Task: estimate the DFT-r2SCAN result for anti-NiAs-type niobium(III) nitride (uniaxial strain ∥ [1-100]: +0.8%).
Answer: volume 11 Å3/atom
Measurements on unstrained NbN (P63/mmc) find a volume of 10.55 Å³/atom (diffraction).

Task: estimate the PBE+D3(BJ) result for MoSSe (P-6m2) (under 2 GPa).
Answer: volume 18 Å3/atom

Task: estimate the DFT-PBEsol result for Cd4HgSe5 (P3m1).
Answer: volume 28 Å3/atom

Task: estimate the DFT-PBEsol result for Ga$_{5}$InN$_{6}$ (P3m1) (-1.5% (0001) biaxial strain).
Answer: volume 12 Å3/atom

Task: estimate the MACE-MPA-0 (machine-learned potential) result for zinc-blende GaN (F-43m) (+0.5% uniaxial strain along [111]).
Answer: volume 12 Å3/atom
In experiments on unstrained GaN (P63mc), the volume is 11.52 Å³/atom (diffraction).

Task: estimate the DFT-r2SCAN result for W$_{2}$Zr$_{2}$C$_{3}$ (R3m) (-0.5% (0001) biaxial strain).
Answer: volume 13 Å3/atom

Q: What does DFT-PBEsol give for YAlN2 (P3m1)?
A: The volume is 14 Å3/atom.

Task: estimate the DFT-PBEsol result for Na2BaNBr (P4/mmm) (+1% biaxial strain in the (110) plane).
Answer: volume 25 Å3/atom

Task: estimate the PBEsol+D3 result for aluminium nitride (P6$_{3}$/mmc).
Answer: volume 8 Å3/atom
As measured, AlN (P63mc) has a volume of 10.43 Å³/atom (diffraction).

Task: estimate the revPBE result for CsAuF2 (R-3m).
Answer: volume 21 Å3/atom

Task: estimate the Stillinger-Weber (force field) result for ZnCd$_{4}$Te$_{5}$ (R3m).
Answer: volume 33 Å3/atom

Q: What does PET-OMat-S (machine-learned potential) give for TiNbTa2Si8 (C222) (-2.4% biaxial strain in the (010) plane)?
A: The volume is 14 Å3/atom.

Task: estimate the PET-OMat-S (machine-learned potential) result for K2NiF4-type HfSr$_{2}$O$_{4}$.
Answer: volume 15 Å3/atom

Q: What does PET-MAD-S 1.6 (machine-learned potential) give for ZnPbBaO$_{3}$ (Imm2) (under 2.5 GPa)?
A: The volume is 16 Å3/atom.

Q: What does DFT-r2SCAN give for NaCl-type indium monophosphide?
A: The volume is 21 Å3/atom.
When InP (F-43m) is measured, the volume is 25.41 Å³/atom (diffraction).

Task: estimate the GFN1-xTB (tight binding) result for MnP-type nickel monosilicide (remark: doubtful: it relaxed to a cell whose proportions differ from the given one's by over 8%).
Answer: volume 14 Å3/atom
In experiments on it, the volume is 12.10 Å³/atom (diffraction).

Q: What does rev-vdW-DF2 give for GeBi$_{3}$SbTe$_{7}$ (P3m1) (+2.4% (0001) biaxial strain)?
A: The volume is 34 Å3/atom.

Task: estimate the Stillinger-Weber (force field) result for Zn$_{4}$S$_{3}$Te (Cm).
Answer: volume 22 Å3/atom

Q: What does DFT-PBEsol give for Hg$_{4}$MgS$_{5}$ (I-4)?
A: The volume is 25 Å3/atom.

Q: What does DFT-PBEsol give for Al$_{2}$Ga$_{2}$SbAs$_{3}$ (Fmm2) (under 3 GPa)?
A: The volume is 23 Å3/atom.

Task: estimate the DFT-PBEsol result for SnZn$_{2}$SiO$_{6}$ (R3) (+1.6% (0001) biaxial strain).
Answer: volume 10 Å3/atom

Task: estimate the DFT-PBE result for Ni$_{2}$CoFeSi$_{8}$ (P4mm).
Answer: volume 13 Å3/atom

Q: What does PET-MAD-S 1.6+D3(BJ) (machine-learned potential) give for In$_{4}$Se$_{3}$S (P-6m2)?
A: The volume is 28 Å3/atom.

Task: estimate the vdW-DF result for TiPbBa$_{2}$O$_{6}$ (P4/mmm) (under 8 GPa).
Answer: volume 14 Å3/atom

Q: What does AM05 give for Ruddlesden–Popper Ti$_{2}$Sr$_{3}$O$_{7}$ (I4/mmm) (+2% (001) biaxial strain)?
A: The volume is 13 Å3/atom.
Measurements on unstrained Ti2Sr3O7 (I4/mmm) find a volume of 12.92 Å³/atom (diffraction).

Q: What does DFT-PBEsol give for hafnium titanate (Pmn2$_{1}$) (+1.5% (001) biaxial strain)?
A: The volume is 19 Å3/atom.

Task: estimate the DFT-PBEsol result for CdMnTe$_{2}$ (R3m) (ferromagnetic (10-10) planes stacked antiferromagnetically).
Answer: volume 32 Å3/atom

Q: What does r2SCAN+D4 give for cubic cadmium(II) telluride?
A: The volume is 35 Å3/atom.
When it is measured, the volume is 34.01 Å³/atom (diffraction).

Q: What does PET-MAD-S 1.6 (machine-learned potential) give for SiGe (Pmma) (uniaxial strain ∥ [001]: +1.2%)?
A: The volume is 22 Å3/atom.

Q: What does DFT-PBEsol give for Nb$_{4}$Ta$_{2}$AsP$_{5}$ (Imm2) (uniaxial strain ∥ [001]: +1%)?
A: The volume is 16 Å3/atom.

Task: estimate the DFT-PBEsol result for GaYSc$_{3}$N$_{5}$ (Cm).
Answer: volume 12 Å3/atom

Q: What does DFT (LDA) give for InK$_{3}$Cl$_{6}$ (Fm-3m)?
A: The volume is 29 Å3/atom.
In the lab, InK3Cl6 (P21/c) shows a volume of 27.65 Å³/atom (295 K, diffraction).